Computed values

Compound & Symmetry & System & Functional & Result & measured \\
\hline
K3ICl2 & P-3m1 & - & r²SCAN shifted to the HSE06 gap+SOC & static refractive index n(0) 1.63; electronic dielectric constant 2.65; refractive index at a wavelength of 589 nm 1.65; zero-frequency electronic birefringence Δn(0) 0.007; optical birefringence at 589 nm 0.007; Abbe coefficient 35 & - \\
Fr4TcO5 & I4 & - & r²SCAN & hole effective mass mh* in the (001) plane 7.5 m_e; c-axis hole effective mass 32 m_e & - \\
SrLiSeCl & R-3m & - & r²SCAN+rVV10 & me* 0.58 m_e & - \\
Y4Pd3Cu & Pmm2 & - & r²SCAN & volume-normalized absorption cross section of a small nanosphere in water (400–700 nm) 24 μm²/μm³; volume-normalized absorption cross section of a small nanosphere in water (700–1350 nm) 6.9 μm²/μm³ & - \\
Pb3O2(CO3) & Pnma & - & r²SCAN+SOC & r2SCAN band gap with spin-orbit coupling 2.76 eV & - \\
Mn3PS8 & R-3m & - & r²SCAN+rVV10 shifted to the HSE06 gap & ordinary refractive index at 589 nm 3.19; nc(589 nm) 3.58 & - \\
NiCdIO6 & P-31c & - & r²SCAN & Vzz(Cd) -5.13 ×10²¹ V/m²; quadrupole asymmetry parameter for cadmium 0.45; Vzz(Ni) -9.35 ×10²¹ V/m²; quadrupole asymmetry parameter for nickel 0.05; abs(CQ) for Ni 36.6 MHz; highest-frequency Ni NQR line 18.3 MHz & - \\
BaCuIrO5 & C2/c & 193Ir Mössbauer spectrum & r²SCAN & δ(Ir) relative to metallic Ir 0.56 mm/s & - \\
Cs3UNp2Se6 & C2/m & - & r²SCAN+rVV10 & site-projected magnetic moment of U 2.67 μ_B; site-projected magnetic moment of Np 3.77 μ_B & - \\
Hf3CoPd2Zn3 & P-62m & - & r²SCAN & shortest Hf–Co bond length 2.52 Å; shortest Hf–Pd bond length 2.71 Å; shortest Co–Zn bond length 2.76 Å & - \\
Zn2GaSiAs4 & I-42m & - & r²SCAN & modulus of elasticity in shear 27.8 GPa; E 73.8 GPa; Poisson's ratio (μ) 0.33; ρ 5.01 g/cm3; bulk modulus 71.9 GPa; universal anisotropy factor AU 1.1 & - \\
AgPb2Br5 & C2/c & - & r²SCAN+SOC & r2SCAN band gap with spin-orbit coupling 1.73 eV & - \\
InGa2Ge & R-3m & - & r²SCAN & In-5s N(EF) per eV per In atom 0.097; In-5p N(EF) per eV per In atom 0.36; Ga-4s N(EF) per eV per Ga atom 0.083; Ga-4p N(EF) per eV per Ga atom 0.31; Ge-4s N(EF) per eV per Ge atom 0.045; Ge-4p N(EF) per eV per Ge atom 0.41 & - \\
Ca4In3Ge & Pmm2 & - & r²SCAN & plasma energy 3.36 eV; vF,rms 5.04 ×10⁵ m/s; resistivity–mean free path product (ρλ) 25.0 ×10⁻¹⁶ Ω m²; plasma frequency along the direction where it is lowest 1.41 eV; maximum plasma energy ħω_p 5.02 eV; ρλ product along the best axis 13.2 ×10⁻¹⁶ Ω m² & - \\
intermetallic ScMgPt2Ga4 & Amm2 & - & r²SCAN & interband imaginary permittivity ε″ at 0.5 eV 60; interband imaginary permittivity ε″ at 0.75 eV 45; interband imaginary permittivity ε″ at 1 eV 39; interband imaginary permittivity ε″ at 1.25 eV 24; interband imaginary permittivity ε″ at 1.5 eV 20; interband imaginary permittivity ε″ at 2 eV 20 & - \\
barium rhodium niobium oxide (BaRhNbO6) & C2 & - & r²SCAN & Pugh's ratio B/G 2.22; longitudinal speed of sound 4.88 km s⁻¹; speed of sound (transverse waves) 2.59 km s⁻¹; vm 2.89 km s⁻¹; Debye temperature TD 348 K; minimum lattice thermal conductivity 0.91 W m-1 K-1 & - \\
intermetallic Sc3Ni2RhSn3 & P-62m & - & r²SCAN & mean ε2 over 800–2500 nm (interband only, no Drude term) 14 & - \\
actinium beryllium zirconium nitride (AcBeZrN3) & P2_1/m & - & r²SCAN & electron effective mass along the b axis 0.31 m_e; me* at 7° from c 0.57 m_e; me* at 7° from the (100) plane normal 1.6 m_e & - \\
intermetallic Ti2CuZn5 & I4/mmm & - & r²SCAN & resistivity–mean free path product along the worst axis 13.3 ×10⁻¹⁶ Ω m²; degree of spin polarization of the current -22 % & - \\
zirconium indium hydride (Zr6In2H) & Fm-3m & - & r²SCAN & real part of the dielectric constant at a wavelength of 633 nm 0.38; dielectric loss factor ε″ at 633 nm wavelength 20 & - \\
yttrium ruthenium oxide (Y2RuO6) & P2_1/c & - & HSE & calculated band gap 1.25 eV & - \\
ScPt2In2 & Pmmn & - & r²SCAN & elastic modulus c11 173 GPa; elastic modulus c12 81.1 GPa; elastic modulus c13 106 GPa; elastic modulus c22 175 GPa; elastic modulus c23 91.5 GPa; elastic modulus c33 164 GPa & - \\
cadmium fluoride (CdF4) & C2/m & - & r²SCAN+rVV10 shifted to the HSE06 gap & static refractive index n(0) 1.57; electronic dielectric constant 2.45; refractive index at a wavelength of 589 nm 1.59; zero-frequency electronic birefringence Δn(0) 0.328; optical birefringence at 589 nm 0.360; Abbe coefficient 39 & - \\
calcium lanthanum manganese oxide (CaLaMn2O6) & Pmn2_1 & - & r²SCAN+U & shortest Mn–O bond length 1.94 Å; shortest Ca–O bond length 2.38 Å; shortest La–O bond length 2.42 Å & - \\
Th6Mn23-type Lu6Fe23 & Fm-3m & - & r²SCAN & volume per atom 14.7 Å^3/atom & - \\
intermetallic CaMg7Cu5 & Imm2 & - & r²SCAN & resistivity–mean free path product along the worst axis 13.9 ×10⁻¹⁶ Ω m² & - \\
MnSrAsF & P4/nmm & - & r²SCAN & average Bader volume per Sr atom 17.6 Å^3; average Bader volume per Mn atom 14.1 Å^3; average Bader volume per As atom 31.6 Å^3; average Bader volume per F atom 14.4 Å^3 & - \\
potassium iron bromide (KFeBr3) & Pnma & - & r²SCAN+U+rVV10 & heat of formation -1.32 eV/atom & - \\
LaAsO3 & P2_1/c & - & r²SCAN & Vzz(La) -14.1 ×10²¹ V/m²; quadrupole asymmetry parameter for lanthanum 0.20; abs(CQ) for La 70.2 MHz; highest-frequency La NQR line 15.0 MHz; Vzz(As) -26.5 ×10²¹ V/m²; quadrupole asymmetry parameter for arsenic 0.20 & - \\
ZnLaAsO & R-3m & - & HSE & calculated minimum vertical gap between the valence and conduction bands 1.66 eV; bandgap calculated with spin–orbit coupling (SOC) 1.58 eV & ZnLaAsO (tetragonal ZrCuSiAs-type, P4/nmm): band gap 1.5 eV (quoted from earlier work) \\
GeVI4 & C2/m & - & r²SCAN+U+rVV10 & hole effective mass mh* at 19° from [001] 1.6 m_e; hole eff. mass (b direction) 1.8 m_e; valence-band hole effective mass at an angle of 19° to the reciprocal axis a* 1.9 m_e & - \\
silver copper iridium chloride (AgCu2IrCl8) & P-1 & - & r²SCAN & calculated band gap 0.00 eV & - \\